DFT results

HSE06+D3 gives Na2Zn3(SeO3)4 (C2/c, #15) a formation enthalpy of -1.26 eV/atom. MS2 gives Si a theoretical min. direct gap of 3.24 eV. Measurements on it find a smallest direct gap of 3.4 eV (298 K, at Γ). SCAN predicts that Ti2InC (P63/mmc) has a formation enthalpy of -0.81 eV/atom. rVV10, under hydrostatic pressure predicts that chalcopyrite CuGaS2 has a bulk modulus B0 of 74 GPa. Experiment gives it a bulk modulus of 97 GPa (chalcopyrite). BLYP gives green phase BaGd2CuO5 a static k value of 28.2. When it is measured, the static permittivity is 16 (at 11.05 GHz). HSE06+D3 gives Th7Rh3 (P6_3mc, #186) a mean atomic volume of 25.5 Å3/atom. When it is measured, the volume is 27.40 Å³/atom (diffraction). r²SCAN0 predicts that EuZnGeS4 (Fddd, #70) has a mean atomic volume of 23.3 Å3/atom. When it is measured, the volume is 23.04 Å³/atom (296 K, diffraction). optB88-vdW predicts that rock-salt YbS has a shear modulus of a randomly oriented polycrystal of 52.2 GPa, an aggregate Young's modulus of 113 GPa, an isotropic Poisson ratio ν of 0.0857, an elastic constant C11 of 155 GPa, an elastic constant C12 of -9.1 GPa and an elastic constant C13 of -9.1 GPa.